BaCuLiSi (#160) | PET-MAD-S 1.6 (machine-learned potential) | bulk modulus B<sub>0</sub> 41 GPa
Al<sub>2</sub>RhRu (#225) | DFT-r2SCAN | bulk modulus B<sub>0</sub> 222 GPa
HfS<sub>3</sub>Se<sub>5</sub>V<sub>3</sub> (#156) | rVV10 | bulk modulus B<sub>0</sub> 38 GPa
Cs4H3Br (Pmmm) | DFT (LDA) | bulk modulus B<sub>0</sub> 13 GPa
ordered Ba<sub>0.5</sub>Ca<sub>0.5</sub>As (#187) | PET-OMat-S+D3(BJ) (machine-learned potential) | bulk modulus B<sub>0</sub> 40 GPa
AlHf<sub>2</sub>O (#194) | MACE-MPA-0 (machine-learned potential) | bulk modulus B<sub>0</sub> 148 GPa
Ag2CdGeS2Te2 (C2) | DFT-PBEsol | bulk modulus B<sub>0</sub> 50 GPa
AuLa<sub>2</sub>Si (#38) | DFT-PBEsol | bulk modulus B<sub>0</sub> 65 GPa
AsCo<sub>5</sub> (#65) | DFT-r2SCAN (remark: doubtful: it relaxed to a cell whose proportions differ from the given one's by over 8%) | bulk modulus B<sub>0</sub> 129 GPa
CdScY (#107) | SevenNet-l3i5 (machine-learned potential) | bulk modulus B<sub>0</sub> 42 GPa
ordered GaP<sub>0.6</sub>Sb<sub>0.4</sub> (#119) | DFT-PBEsol | bulk modulus B<sub>0</sub> 69 GPa
AlCoPtTi (#119) | DFT-HSE06 | bulk modulus B<sub>0</sub> 208 GPa
Mo<sub>6</sub>TiV (#123) | DFT-PBEsol | bulk modulus B<sub>0</sub> 249 GPa
ordered Rb<sub>0.5</sub>Na<sub>0.25</sub>K<sub>0.25</sub>H (#65) | BEEF-vdW | bulk modulus B<sub>0</sub> 12 GPa
TiV<sub>2</sub> (#65) | PET-OMat-S (machine-learned potential) | bulk modulus B<sub>0</sub> 139 GPa
BaF<sub>6</sub>V<sub>2</sub> (#162) | DFT-PBEsol (remark: not the ground state) | bulk modulus B<sub>0</sub> 66 GPa
rock salt CaTe (#225) | DFT-PBEsol | bulk modulus B<sub>0</sub> 41 GPa; vs experiment: bulk modulus 41.8 GPa (high-pressure X-ray diffraction)
BTeTi<sub>2</sub> (#166) | DFT-PBEsol | bulk modulus B<sub>0</sub> 129 GPa
HgIO<sub>2</sub>Sb (#11) | DFT-r2SCAN | bulk modulus B<sub>0</sub> 20 GPa
Ag5Pb (R32) | EAM (force field) | bulk modulus B<sub>0</sub> 83 GPa
In<sub>2</sub>SSe<sub>2</sub> (#12) | PET-MAD-S 1.6 (machine-learned potential) | bulk modulus B<sub>0</sub> 39 GPa
BrCl<sub>3</sub>HgK<sub>2</sub> (#8) | DFT-PBEsol | bulk modulus B<sub>0</sub> 17 GPa
CuAcTeO6 (P312) | DFT-PBEsol | bulk modulus B<sub>0</sub> 129 GPa
NaBO2 (Cc) | DFT-PBEsol | bulk modulus B<sub>0</sub> 42 GPa